DFT results

MgGa2SiN4 (space group Pmm2) by PBEsol on HSE06 bands + SOC → electron mobility averaged over all directions at room temperature 566.3 cm²/Vs, one-third of the trace of the hole mobility tensor at room temperature 19.45 cm²/Vs
ordered Sc0.75Ga0.25N (space group Pmmm) by PBEsol on HSE06 bands + SOC → electron mobility averaged over all directions at room temperature 307.8 cm²/Vs, μ_n (∥ strain plane, avg., 300 K) 420.4 cm²/Vs, electron drift mobility at room temperature, perpendicular to the strain plane 82.77 cm²/Vs, one-third of the trace of the hole mobility tensor at room temperature 167.4 cm²/Vs, average hole drift mobility in the plane of strain at room temperature 205.4 cm²/Vs, out-of-plane hole mobility at room temperature (normal to the strain plane) 91.49 cm²/Vs
Be4IrGa (space group F-43m) by PBEsol on HSE06 bands + SOC (remark: doubtful) → electron mobility averaged over all directions at room temperature 198.2 cm²/Vs, one-third of the trace of the hole mobility tensor at room temperature 411.1 cm²/Vs
HfZnN2 (space group P3m1), at 10 GPa by PBEsol on HSE06 bands + SOC → electron mobility averaged over all directions at room temperature 22.21 cm²/Vs, basal-plane component of the electron mobility tensor at room temperature 28.48 cm²/Vs, electron mobility along the c axis at room temperature 9.684 cm²/Vs, one-third of the trace of the hole mobility tensor at room temperature 148.4 cm²/Vs, basal-plane hole mobility at room temperature 183.3 cm²/Vs, c-axis μ_p at room temperature 78.74 cm²/Vs
GaAlB2N4 (space group R3m), at 10 GPa by PBEsol on HSE06 bands + SOC → electron mobility averaged over all directions at room temperature 265.2 cm²/Vs, basal-plane component of the electron mobility tensor at room temperature 229.8 cm²/Vs, electron mobility along the c axis at room temperature 336.1 cm²/Vs, one-third of the trace of the hole mobility tensor at room temperature 32.81 cm²/Vs, basal-plane hole mobility at room temperature 48.17 cm²/Vs, c-axis μ_p at room temperature 2.107 cm²/Vs
Mg2BaP2 (space group P-3m1) by PBEsol on HSE06 bands + SOC → electron mobility averaged over all directions at room temperature 79.33 cm²/Vs, basal-plane component of the electron mobility tensor at room temperature 101.0 cm²/Vs, electron mobility along the c axis at room temperature 35.96 cm²/Vs, one-third of the trace of the hole mobility tensor at room temperature 43.99 cm²/Vs, basal-plane hole mobility at room temperature 49.10 cm²/Vs, c-axis μ_p at room temperature 33.75 cm²/Vs
ScIn2AlN4 (space group Amm2), at 10 GPa by PBEsol on HSE06 bands + SOC → electron mobility averaged over all directions at room temperature 801.0 cm²/Vs, one-third of the trace of the hole mobility tensor at room temperature 16.84 cm²/Vs
wurtzite InP, +1.5% uniaxial strain along [1-100] by PBEsol on HSE06 bands + SOC → electron mobility averaged over all directions at room temperature 3662 cm²/Vs, electron mobility μ_e in the loading direction at room temperature 3520 cm²/Vs, mean transverse electron mobility (⊥ to the loading axis, 300 K) 3733 cm²/Vs, one-third of the trace of the hole mobility tensor at room temperature 214.5 cm²/Vs, 300 K mobility of holes in the loading direction 103.3 cm²/Vs, average hole mobility perpendicular to the stress at room temperature 270.1 cm²/Vs [observed: unstrained InP (F-43m): hole mobility 200 cm²/(V s) (300 K, handbook's upper value for pure samples); unstrained InP (sphalerite, F-43m): electron mobility 4600 cm²/(V s) (298 K)]